1. rhombohedral rubidium strontium lanthanum selenide (Rb₃SrLa₃Se₇) (space group R3m): HSE06 hybrid DFT calculated band gap 2.05 eV
2. orthorhombic LuY₂O₄I (space group Cmcm): HSE06 hybrid DFT calculated band gap 5.46 eV
3. hexagonal NbFe₆Ge₄Si₂ (space group P6/mmm): DFT (PBE) mass per unit volume 7.66 g/cm3, energy above the convex hull of competing phases 17 meV atom⁻¹, atomization energy per atom 4.94 eV per atom, electronic DOS g(EF) 0.97 per eV per atom
4. orthorhombic LiInGeO₄ (space group Imma): r2SCAN meta-GGA formation energy from the elements -1.91 eV per atom
5. orthorhombic thorium tantalum nitride (ThTaN₃) (space group Pnma): r2SCAN meta-GGA rigidity modulus 141 GPa, Young's modulus (Y) 358 GPa
6. rhombohedral magnesium hafnium nitride (MgHfN₂) (space group R3̄m): r2SCAN+rVV10 formation energy from the elements -1.73 eV per atom
7. orthorhombic potassium gold selenide (KAuSe) (space group Cmcm): HSE06+D3 calculated direct gap Eg^dir 3.10 eV, mass per unit volume 6.38 g/cm3, energy above the convex hull of competing phases -30 meV atom⁻¹
8. hexagonal potassium beryllium zinc arsenide (K₃Be₂ZnAs₃) (space group P6̄2m): r2SCAN+rVV10 mass per unit volume 3.34 g/cm3, energy above the convex hull of competing phases 16 meV atom⁻¹, atomization energy per atom 2.93 eV per atom
9. hexagonal cesium tantalum selenide (CsTaSe₃) (space group P6₃/mmc): r2SCAN meta-GGA cell volume per atom 31.1 Å3/atom
10. hexagonal cesium cobalt chloride (CsCoCl₃) (space group P6₃/mmc): r2SCAN+U+rVV10 cell volume per atom 26.4 Å3/atom [experiment: volume 27.09 Å³/atom (diffraction)]
11. triclinic KSb₂F₁₁ (space group P1̄): DD-r2SCANH with spin-orbit coupling calculated band gap 10.92 eV
12. hexagonal calcium beryllium silicide (CaBeSi) (space group P6₃/mmc): r2SCAN meta-GGA rigidity modulus 57.6 GPa, Young's modulus (Y) 134 GPa
13. EuB2O4 (space group C2/c): r2SCAN meta-GGA mass per unit volume 4.63 g/cm3, energy above the convex hull of competing phases 7 meV atom⁻¹, atomization energy per atom 6.57 eV per atom [experiment: EuB2O4 (Pbcn): density 4.61 g/cm³]
14. monoclinic Na₆Ge₂O₇ (space group C2): r2SCAN meta-GGA cell volume per atom 13.6 Å3/atom
15. rhombohedral scandium indium oxide (ScInO₃) (space group R3̄): HSE06 hybrid DFT calculated band gap 4.88 eV
16. TeSeO6 (space group R-3): HSE06 hybrid DFT calculated band gap 2.57 eV
17. monoclinic tantalum nickel germanide (Ta₅Ni₂Ge₃) (space group P2₁/m): r2SCAN meta-GGA formation energy from the elements -0.35 eV per atom
18. orthorhombic cesium vanadium selenide (Cs₃VSe₄) (space group Pnma): r2SCAN+rVV10 mass per unit volume 4.30 g/cm3, energy above the convex hull of competing phases -71 meV atom⁻¹, atomization energy per atom 3.59 eV per atom
19. cubic thallium chloride (TlCl) (space group Pm3̄m), start: r²SCAN: G0W0 from r2SCAN minimum direct G0W0 band gap (r2SCAN starting point) 3.66 eV, difference between the direct and fundamental band gaps (G0W0 from r2SCAN) 0.00 eV [experiment: smallest direct gap 3.41 eV (CsCl structure, 4.2 K, X6+ to X6-)]
20. orthorhombic cesium beryllium phosphide (Cs₂BeP₂) (space group Cmc2₁): r2SCAN meta-GGA cell volume per atom 29.0 Å3/atom
21. monoclinic BeSiN₂ (space group Cm): r2SCAN meta-GGA calculated band gap 5.43 eV
22. tetragonal ordered Mg₀.₈Zn₀.₂O (space group I4/m), non-spin-polarized: r2SCAN meta-GGA cell volume per atom 9.4 Å3/atom
23. matlockite-type LaOCl: r2SCAN meta-GGA formation energy from the elements -3.51 eV per atom [experiment: formation enthalpy -243.8 kcal/mol, or -3.524 eV/atom (298 K)]
24. orthorhombic calcium iron oxide (Ca₇Fe₂O₉) (space group Imm2): r2SCAN+U formation energy from the elements -2.84 eV per atom